Calculated properties

According to HSE06, Lu2Si2O7 [P41212] has a computed min. direct gap of 7.14 eV. Experimentally, Lu2Si2O7 (C2/m) has an optical gap of 7.15 eV (10 K, exciton peak in synchrotron VUV luminescence excitation).
At the r2SCAN level, CeY11Co35GaB24 [Cm, #8] shows a V/N of 10.8 Å³ per atom.
According to an optimally tuned hybrid (PBE-based), PbBiScO6 [P42nm, #102] has a tuned SR EXX fraction of 20.3 % and a spread Ω of the Wannier function used in the optimal tuning of 0.97 Å².
According to HSE06, YIr2O6 [P-31m, #162] has a formation energy of -1.48 eV per atom.
According to r2SCAN, a neutral O monovacancy in ZnAl2O4 spinel (O-rich chemical potentials) has a defect formation enthalpy ΔH_f of 6.29 eV.
According to BEEF-vdW, La2LuZr4S10 [C2/m, #12] (compare: mixture) has an E_f (BEEF-vdW) of -1.862 eV per atom, a Bayesian error estimate for the energy of formation (BEEF-vdW) of 0.152 eV per atom, a spread in the energy relative to the mixture of competing phases of 14 meV/atom and a share of ensemble functionals that energetically favor it over the mixture of competing phases of 2 %.
At the r2SCAN+rVV10 level, a neutral S vacancy in LaBiOS2 [P4/nmm] shows a change in total supercell magnetisation on introducing a vacancy of 0.00 μ_B.
According to r2SCAN, Y9Co8Ga7 [Pm, #6] has a magnetic moment per atom of 0.01 μB per atom.
According to r2SCAN, KSc21Zr4As20Te10 [C2/m, #12] has an area fraction of the dominant facet family in the Wulff shape of 81 %, an equilibrium morphology flatness of 7.43, an elongation of the Wulff shape of 1.36 and a Wadell sphericity of the Wulff polyhedron of 0.46.
At the r2SCAN+U+rVV10 level, MnPtI4 [P42/mcm, #132] (remark: the magnetic order is undecided) shows a largest site-resolved magnetic moment of 4.49 μ_B, a magnetisation μ_0M of 0.00 T and an energy by which FM order is favored over the best competing order of 0.0 meV per magnetic atom.
At the r2SCAN level, Zr16PbC8Te7 [P-6m2, #187] shows a formation energy of -0.99 eV per atom.
According to r2SCAN+rVV10, Tl3In3Al2S8 [Cc] has a V/N of 25.9 Å³ per atom.